Computed values

Al$_{2}$Mn$_{3}$Ta$_{3}$ (R3m, #160), with the lattice vectors of V$_{3}$Mn$_{3}$Al$_{2}$ by PBE -> calculated band gap 0.00 eV
defect chalcopyrite CdAl2S4 (I-4), at 6 GPa by PBE -> calculated band gap 3.14 eV [experimental value: CdAl2S4 (I-4) at ambient pressure: band gap 3.82 eV (single crystal, 295 K, transmittance and reflectance)]
Al$_{4}$CN$_{3}$Ti$_{8}$ (P-3m1, #164) by WC -> calculated band gap 0.00 eV
arsenous iodide (R-3, #148), -1% uniaxial strain parallel to [1-100] by PBE0@PBE -> calculated band gap 3.49 eV [experimental value: unstrained AsI3 (R-3): band gap 2.54 eV (single crystal, linear extrapolation to 0 K)]
Ag$_{2}$AlSc (Fm-3m, #225) by PBE -> calculated band gap 0.00 eV
AlIn$_{3}$P$_{4}$ (Cm, #8) by HSE06@PBE -> calculated band gap 1.81 eV [experimental value: AlIn3P4 (alloy, P63mc): band gap 2.05 eV (nanostructure, 300 K, cathodoluminescence)]
beta-Nb2N (P-31m) by revTPSS -> calculated band gap 0.00 eV [experimental value: Nb2N (hexagonal, P63/mmc): band gap 0 eV (a metal, no gap)]
1T-hafnium(IV) selenide by GW (G0W0@LDA) -> calculated band gap 0.90 eV [experimental value: band gap 1.13 eV]
N$_{2}$ScY (P4/mmm, #123), -3% uniaxial strain parallel to [100] by HSE06 (remark: doubtful: the step to a band edge, which was taken from another method's bands, may not hold here) -> calculated band gap 0.79 eV
GeO$_{6}$Si$_{2}$ (C222, #21), -2% (001) biaxial strain by PBE+D3(BJ) -> calculated band gap 4.77 eV
CdMgTe$_{4}$Zn$_{2}$ (Pm, #6) by RPBE+D3 -> calculated band gap 1.13 eV
AlBN$_{2}$ (P-6m2, #187) by GW (G0W0@PBEsol) -> calculated band gap 3.97 eV
CuInO$_{6}$Sn$_{2}$ (Pmm2, #25) by HSE03 -> calculated band gap 0.00 eV
cupric selenide (Fm-3m, #225) by revPBE -> calculated band gap 0.00 eV
GeO$_{8}$Si$_{2}$Sn (Cmm2, #35) by HSEsol -> calculated band gap 3.95 eV
Ge$_{3}$N$_{8}$Si$_{3}$ (Pm, #6), +2.4% biaxial strain in (001), no Poisson relaxation by PBE0@PBE -> calculated band gap 4.72 eV
CaMg$_{2}$Sb$_{2}$ (P-3m1, #164), +1.5% biaxial strain in (0001), no Poisson relaxation by LDA -> calculated band gap 0.63 eV
SnGeSi4N8 (Pm) by HSE06@PBE -> calculated band gap 4.03 eV
GeO$_{8}$Si$_{3}$ (C2, #5) by LDA -> calculated band gap 5.30 eV
Cd$_{3}$Se$_{4}$Zn (Pm, #6), +1.6% uniaxial strain parallel to [100] by r2SCAN -> calculated band gap 1.08 eV
OP$_{2}$Se$_{2}$ (P4/nmm, #129), with the lattice vectors of As$_{2}$OSe$_{2}$ by HSE06 -> calculated band gap 0.00 eV
AlCoMnNi (P4mm, #99), [110], [001] shear strain component = +1.5% by PBE -> calculated band gap 0.00 eV
PdSi (P63/mmc) by r2SCAN -> calculated band gap 0.00 eV [experimental value: PdSi (B31, Pnma): band gap 0 eV (a metal, no gap)]
AgCuS$_{6}$Ta$_{2}$ (Cmmm, #65) by r2SCAN -> calculated band gap 0.00 eV
Li$_{2}$NbO$_{6}$Ta (C2, #5), -1% (100) biaxial strain by HSE06@PBE -> calculated band gap 5.62 eV
Co$_{6}$Cu$_{5}$Ru$_{3}$ (P3m1, #156), +1% uniaxial strain parallel to [0001] by PBEsol -> calculated band gap 0.00 eV
GeNi$_{4}$Si$_{3}$ (Pm, #6), -2.25% (010) biaxial strain by LDA -> calculated band gap 0.00 eV
Li$_{2}$S$_{6}$TaV (R3, #146) by PBEsol -> calculated band gap 0.36 eV
CrN$_{4}$Ti$_{3}$ (Pm-3m, #221) by vdW-DF-C09 -> calculated band gap 0.00 eV
cubic sodium metaniobate by HSE06 -> calculated band gap 3.05 eV [experimental value: band gap 3.29 eV (cubic perovskite)]
Ge$_{3}$Ni$_{4}$Si (Pm, #6) by PBE -> calculated band gap 0.00 eV
AsIn$_{3}$P$_{2}$ (P3m1, #156) by HSE06@PBE -> calculated band gap 0.87 eV